DFT results

- F7LaRu [Pna21]: r2SCAN+rVV10 formation energy -3.10 eV per atom
- As5Rh3W [Pnma]: r2SCAN+rVV10 total magnetic moment per atom 0.00 μB per atom
- CuFeMgO4 [Imma]: r2SCAN+U cell volume per atom 10.5 A^3/atom
- BiNb2O7 [P63/mmc]: r2SCAN+rVV10 total magnetic moment per atom 0.00 μB per atom
- AgCo2O4 [P2/c]: r2SCAN+U mass per unit volume 5.74 g cm⁻³, decomposition energy (negative if stable) 77 meV/atom
- B4ClIO8Pr2 [P-1]: HSE06 (remark: 4f levels left out) calculated energy gap 3.82 eV
- BaC2 [R-3m]: DD-r2SCANH with spin-orbit coupling calculated energy gap 3.45 eV
- Al4Co4Ge3Mg4MnO24 [R-3]: r2SCAN bulk modulus K 230 GPa
- Ta7BiP [C2/m]: PET-MAD, harmonic, on a structure that the potential relaxed and DFT didn't lowest Γ-point optical phonon frequency from a machine-learned potential (negative if imaginary) 7 cm⁻¹, highest Γ-point phonon frequency without LO-TO splitting (machine-learning potential) 388 cm⁻¹, lowest cell-doubling zone-boundary phonon frequency (MLIP, imaginary modes shown as negative) -23 cm⁻¹, most negative phonon frequency (MLIP, 0 if no imaginary modes) -23 cm⁻¹, phonon ω_max (MLIP) 391 cm⁻¹
- AlBaO4 [P-1]: r2SCAN mass per unit volume 4.04 g cm⁻³, decomposition energy (negative if stable) 49 meV/atom
- Fe4MgP2 [Pnnm], (010)-oriented surface: r2SCAN specific surface energy 1.80 J m⁻²
- Au3InRb2 [Pmma], (011)-oriented surface: r2SCAN specific surface energy 0.45 J m⁻²
- Mn2O4Si [Pnma]: r2SCAN formation energy -2.42 eV per atom [experiment: formation enthalpy -1730.5 kJ/mol (298 K)]
- I2OW [C2/m]: r2SCAN+rVV10 cell volume per atom 25.1 A^3/atom
- GeHf2O6 [I41/a]: r2SCAN calculated smallest direct gap 5.07 eV
- O4PtSi [P-31m]: r2SCAN formation energy -1.77 eV per atom
- CdCr3S4 [Pmn21], (110)-oriented surface: r2SCAN specific surface energy 0.50 J m⁻²
- GeS2 [Cmcm]: r2SCAN formation energy -0.14 eV per atom [experiment: GeS2 (P21/c): formation enthalpy -125 kJ/mol, or -0.431 eV per atom (at 298 K, by fluorine bomb calorimetry)]
- Co2Ga4Li3Pt7 [P4/nmm]: PBEsol bulk modulus K 181 GPa
- Cl6Cs2GeSn [R3m]: HSEsol cell volume per atom 32.8 A^3/atom
- AlCo4Fe2Ge [P4/mmm], double counting: fixed, kelvin: 600: r2SCAN+DMFT at 600 K with a fixed double counting, paramagnetic gap in the paramagnetic DMFT spectral function 0.0 eV, largest long-lived local moment of the paramagnet along a single axis from dynamical mean-field theory 2.58 μB, largest DMFT instantaneous local moment m_inst along the spin quantisation axis 2.79 μB
- W2S5 [P3m1]: r2SCAN+rVV10 formation energy -0.76 eV per atom
- Ba2CuSe3 [P4/nmm]: r2SCAN cell volume per atom 29.3 A^3/atom
- AlSiTe3 [P-31m]: r2SCAN calculated smallest direct gap 1.62 eV